1. RbSb in P2₁2₁2₁: DFT (PBEsol) E_form -0.42 eV/atom; vs measured: formation enthalpy -100 kJ/mol (298.15 K, National Bureau of Standards selected value)